DFT results

crystal; symmetry; experimental value; method; remark; cell volume per atom [Å3/atom]
PdNiCo6Si8; R3, No. 146; -; GFN1-xTB (tight binding); -; 12.0
NiPdGeSi; Pmc2_1, No. 26; -; SevenNet-0 (machine-learned potential); -; 14.3
ordered Ge0.5Si0.5O2; P2_1, No. 4; -; PET-OMat-S (machine-learned potential); -; 15.5
SiO2; I-4; SiO2 (P3221): volume 12.58 Å³/atom (298 K, diffraction); non-SCC DFTB (tight binding); doubtful; 14.9